{"compound": "InAg5", "space_group": "R32", "method": "DFT-r2SCAN", "volume [Å³/atom]": 18}
{"compound": "Cs2SiS3", "space_group": "C2/m", "system": "[010] axis strained uniaxially by -0.75%", "method": "DFT-r2SCAN", "volume [Å³/atom]": 34}
{"compound": "Ga2In2PAs3", "space_group": "P3m1", "system": "at 4 gigapascals", "method": "r²SCAN+D3(BJ)-ATM", "volume [Å³/atom]": 23}
{"compound": "BeTe", "space_group": "P4_2/mnm", "system": "[110] axis strained uniaxially by +1%", "method": "DFT-PBEsol", "volume [Å³/atom]": 23}
{"compound": "MgLaPt2P2", "space_group": "P-3m1", "method": "DFT-r2SCAN", "volume [Å³/atom]": 19}
{"compound": "TaNbMo3", "space_group": "R3m", "method": "LAK", "volume [Å³/atom]": 17}
{"compound": "Hf2Te", "space_group": "I4/mmm", "method": "MS2", "volume [Å³/atom]": 21}
{"compound": "PtCoSi4", "space_group": "P4/mmm", "method": "SOGGA", "volume [Å³/atom]": 14}
{"compound": "InAuNiPd", "space_group": "Pmmm", "system": "-1% (001) biaxial strain", "method": "DFT-PBEsol", "volume [Å³/atom]": 15}
{"compound": "SnNi6Hf", "space_group": "P4/mmm", "method": "TM", "volume [Å³/atom]": 12}
{"compound": "Al2Tl2SSe3", "space_group": "P3m1", "system": "-3% biaxial strain in the (0001) plane", "method": "PET-OMat-S (machine-learned potential)", "volume [Å³/atom]": 23}
{"compound": "RhZr2Mg", "space_group": "P4mm", "system": "[110] axis strained uniaxially by +1.5%", "method": "DFT-HSE06", "volume [Å³/atom]": 20}
{"compound": "AgScSe2", "space_group": "P3m1", "method": "TPSS", "volume [Å³/atom]": 24}
{"compound": "GaAl3N4", "space_group": "R-3m", "system": "+0.75% uniaxial strain along [1-100]", "method": "PET-OMat-S (machine-learned potential)", "volume [Å³/atom]": 9}
{"compound": "Al2In2SbAs3", "space_group": "P-4m2", "method": "MACE-MPA-0 (machine-learned potential)", "volume [Å³/atom]": 28}
{"compound": "Ga5Mg", "space_group": "R32", "method": "DFT (LDA)", "volume [Å³/atom]": 18}
{"compound": "Ga2Ta4CN", "space_group": "P-3m1", "method": "DFT-r2SCAN", "volume [Å³/atom]": 14}
{"compound": "η-Sn4Au", "space_group": "Ccce", "system": "+1.6% (010) biaxial strain", "experiment": "unstrained Sn4Au (Aea2): volume 24.84 Å³/atom (diffraction)", "method": "DFT-r2SCAN", "volume [Å³/atom]": 26}
{"compound": "PtAs2", "space_group": "Pa-3", "experiment": "volume 17.71 Å³/atom (diffraction)", "method": "PET-OMAD-S (machine-learned potential)", "volume [Å³/atom]": 18}
{"compound": "PtS2", "space_group": "Fd-3m", "experiment": "PtS2 (P-3m1): volume 18.26 Å³/atom (diffraction)", "method": "DFT (LDA)", "volume [Å³/atom]": 20}
{"compound": "MoNb2Zr3N6", "space_group": "P3m1", "method": "r²SCAN+SOC", "volume [Å³/atom]": 11}
{"compound": "As5P3", "space_group": "P3m1", "system": "[11-20] axis strained uniaxially by +3%", "method": "r²SCAN+D3(BJ)", "volume [Å³/atom]": 24}
{"compound": "MoNbSi", "space_group": "P-62m", "method": "DFT-PBEsol", "volume [Å³/atom]": 15}
{"compound": "PSeCl", "space_group": "P3m1", "method": "rVV10", "volume [Å³/atom]": 23}